First-principles data

HfO₂ in No. 12
functional: DFT (PBEsol)
remark: doubtful: two programs disagree under PBEsol
VRH Poisson's ratio: 0.366
speed of sound (longitudinal, polycrystalline): 5.613 km/s
experiment: HfO2 (phase not stated): Poisson's ratio 0.25 (bulk value)

HfZr₃O in No. 221
functional: DFT (PBEsol)
VRH Poisson's ratio: 0.281
speed of sound (longitudinal, polycrystalline): 5.244 km/s
polycrystalline transverse sound velocity: 2.893 km/s
Debye characteristic temperature from elastic data: 365.9 K

rock-salt ScAs
functional: DFT (r2SCAN)
VRH Poisson's ratio: 0.229
speed of sound (longitudinal, polycrystalline): 5.966 km/s
polycrystalline transverse sound velocity: 3.538 km/s
Debye characteristic temperature from elastic data: 425.4 K

MnCo2Ni2 in C2/m
functional: DFT (PBEsol)
VRH Poisson's ratio: 0.198
speed of sound (longitudinal, polycrystalline): 5.404 km/s
polycrystalline transverse sound velocity: 3.317 km/s
Debye characteristic temperature from elastic data: 497.8 K

LaPtSb in No. 216
functional: DFT (PBEsol)
VRH Poisson's ratio: 0.347
speed of sound (longitudinal, polycrystalline): 3.796 km/s
polycrystalline transverse sound velocity: 1.838 km/s
Debye characteristic temperature from elastic data: 208.2 K

LiAlSn in No. 216, same cell size and shape as LiAlGe
functional: AM05
VRH Poisson's ratio: 0.326
speed of sound (longitudinal, polycrystalline): 5.782 km/s
polycrystalline transverse sound velocity: 2.936 km/s
Debye characteristic temperature from elastic data: 374.5 K

double perovskite Sr2AlTaO6 in Fm-3m, at 10 GPa
functional: DFT (PBEsol)
VRH Poisson's ratio: 0.254
speed of sound (longitudinal, polycrystalline): 7.553 km/s
polycrystalline transverse sound velocity: 4.335 km/s
Debye characteristic temperature from elastic data: 640.7 K

NbV4W in F-43m
functional: DFT (PBEsol)
VRH Poisson's ratio: 0.336
speed of sound (longitudinal, polycrystalline): 6.015 km/s
polycrystalline transverse sound velocity: 2.992 km/s
Debye characteristic temperature from elastic data: 412.1 K

BaSi₂ in No. 212
functional: DFT (r2SCAN)
VRH Poisson's ratio: 0.225
speed of sound (longitudinal, polycrystalline): 5.095 km/s
polycrystalline transverse sound velocity: 3.035 km/s
Debye characteristic temperature from elastic data: 340.0 K
experiment: BaSi2 (Pnma): longitudinal speed of sound 4.1 km/s (measured sound velocity), Debye temperature 260 K

WRhPt in No. 44
functional: DFT (PBEsol)
VRH Poisson's ratio: 0.286
speed of sound (longitudinal, polycrystalline): 5.387 km/s
polycrystalline transverse sound velocity: 2.949 km/s
Debye characteristic temperature from elastic data: 401.0 K

Ba2NiZnAs2 in P-6m2
functional: DFT (PBEsol)
VRH Poisson's ratio: 0.254
speed of sound (longitudinal, polycrystalline): 3.967 km/s
polycrystalline transverse sound velocity: 2.278 km/s
Debye characteristic temperature from elastic data: 259.4 K

MgZrIrRh in No. 216
functional: hybrid DFT (HSE06)
VRH Poisson's ratio: 0.299
speed of sound (longitudinal, polycrystalline): 5.265 km/s
polycrystalline transverse sound velocity: 2.820 km/s
Debye characteristic temperature from elastic data: 371.8 K

Ca2IrSi in Amm2
functional: DFT (PBEsol)
VRH Poisson's ratio: 0.310
speed of sound (longitudinal, polycrystalline): 4.066 km/s
polycrystalline transverse sound velocity: 2.132 km/s
Debye characteristic temperature from elastic data: 248.0 K

Ba₂ZnTeO₆ in No. 225
functional: DFT (PBEsol)
VRH Poisson's ratio: 0.296
speed of sound (longitudinal, polycrystalline): 5.536 km/s
polycrystalline transverse sound velocity: 2.979 km/s
Debye characteristic temperature from elastic data: 417.3 K

Na₄AuCl₃ in No. 221
functional: DFT (PBEsol)
VRH Poisson's ratio: 0.273
speed of sound (longitudinal, polycrystalline): 3.407 km/s
polycrystalline transverse sound velocity: 1.905 km/s
Debye characteristic temperature from elastic data: 220.7 K

HfPdPb in F-43m
functional: DFT (PBEsol)
VRH Poisson's ratio: 0.315
speed of sound (longitudinal, polycrystalline): 3.946 km/s
polycrystalline transverse sound velocity: 2.052 km/s
Debye characteristic temperature from elastic data: 246.0 K

Sr₂GaGe in No. 38
functional: DFT (PBEsol)
VRH Poisson's ratio: 0.209
speed of sound (longitudinal, polycrystalline): 4.029 km/s
polycrystalline transverse sound velocity: 2.444 km/s
Debye characteristic temperature from elastic data: 261.9 K

Mg₂Sc₆C in No. 225
functional: HISS
VRH Poisson's ratio: 0.209

PtPdCo₂Ni₂ in No. 44
functional: DFT (PBEsol)
VRH Poisson's ratio: 0.333
speed of sound (longitudinal, polycrystalline): 5.258 km/s
polycrystalline transverse sound velocity: 2.631 km/s
Debye characteristic temperature from elastic data: 383.9 K

Cu₃AsSe₄ in No. 215
functional: DFT (PBEsol)
VRH Poisson's ratio: 0.370
speed of sound (longitudinal, polycrystalline): 4.189 km/s
polycrystalline transverse sound velocity: 1.903 km/s
Debye characteristic temperature from elastic data: 231.2 K
experiment: Cu3AsSe4 (I-42m): longitudinal speed of sound 3.5 km/s (298 K, ultrasound), transverse speed of sound 2.1 km/s (298 K, ultrasound); Cu3AsSe4 (sphalerite, F-43m): Debye temperature 169 K

PdSiTe in No. 216
functional: hybrid DFT (HSE06)
VRH Poisson's ratio: 0.445
speed of sound (longitudinal, polycrystalline): 4.003 km/s
polycrystalline transverse sound velocity: 1.262 km/s
Debye characteristic temperature from elastic data: 155.0 K

TaCu in Cmcm
functional: DFT (PBEsol)
VRH Poisson's ratio: 0.361
speed of sound (longitudinal, polycrystalline): 4.411 km/s
polycrystalline transverse sound velocity: 2.058 km/s
Debye characteristic temperature from elastic data: 282.5 K

K2RbIrH6 in Fm-3m
functional: PET-OMAD-S+D3(BJ) (machine-learned potential)
VRH Poisson's ratio: 0.264
speed of sound (longitudinal, polycrystalline): 3.659 km/s
polycrystalline transverse sound velocity: 2.071 km/s
Debye characteristic temperature from elastic data: 282.7 K

AgCu₇ in No. 225
functional: DFT (PBEsol)
VRH Poisson's ratio: 0.333
speed of sound (longitudinal, polycrystalline): 5.010 km/s
polycrystalline transverse sound velocity: 2.506 km/s
Debye characteristic temperature from elastic data: 365.0 K